kesterite CZTSe (I-4), tin-site hafnium, substitution level 1/4 by HSE06 → computed widest gap in the density of states around EF 1.083 eV, computed gap between the highest occupied and lowest unoccupied levels 1.083 eV [lab value: undoped Cu2ZnSnSe4 (I-4): band gap 1.0 eV]
chalcopyrite zinc silicon phosphide by HSE06 → computed widest gap in the density of states around EF 1.985 eV, computed gap between the highest occupied and lowest unoccupied levels 1.985 eV [lab value: band gap 2.07 eV (chalcopyrite, 298 K, pseudodirect, possibly indirect)]
CdNiC2O6 (R-3), nickel-site lithium, substitution level 1/7 by r2SCAN → computed widest gap in the density of states around EF 2.828 eV, computed gap between the highest occupied and lowest unoccupied levels 0.000 eV
SrCa2PbTe4 (P2/m), neutral Sr vacancy, 32-atom cell by r2SCAN+rVV10 → computed widest gap in the density of states around EF 2.388 eV, computed gap between the highest occupied and lowest unoccupied levels 0.000 eV
hexagonal perovskite barium nickelate, oxygen-site bromine, 5.56% Br substitution by GW (G₀W₀@r2SCAN) (remark: doubtful) → computed widest gap in the density of states around EF 0.876 eV
Cu2InAlS2Se2 (P1) by DD-RSH-CAM → computed widest gap in the density of states around EF 2.096 eV, computed gap between the highest occupied and lowest unoccupied levels 2.096 eV
cesium rubidium potassium antimonide (Cs4RbKSb2) (P-6m2) by HSE06 → computed widest gap in the density of states around EF 0.671 eV, computed gap between the highest occupied and lowest unoccupied levels 0.671 eV
cadmium mercury selenide (Cd5Hg2Se7) (P1), neutral native mercury interstitial, simulation box of 28 atoms by ωB97X → computed widest gap in the density of states around EF 4.261 eV, computed gap between the highest occupied and lowest unoccupied levels 4.261 eV
Tl6SBr4 (P4/mnc) by HSE06 → computed widest gap in the density of states around EF 2.322 eV, computed gap between the highest occupied and lowest unoccupied levels 2.322 eV
Ag3PO4 (silver phosphate) (P-1), phosphorus-site arsenic, substitution level 1/4 by PBEsol → computed widest gap in the density of states around EF 0.246 eV, computed gap between the highest occupied and lowest unoccupied levels 0.246 eV
barium selenide (Ba2Se3) (Cmc21) by HSE12 → computed widest gap in the density of states around EF 2.578 eV, computed gap between the highest occupied and lowest unoccupied levels 2.578 eV
strontium hafnium platinum oxide (Sr2HfPtO6) (C2/m), neutral native platinum interstitial, simulation box of 30 atoms by HSE06 → computed widest gap in the density of states around EF 2.119 eV, computed gap between the highest occupied and lowest unoccupied levels 2.119 eV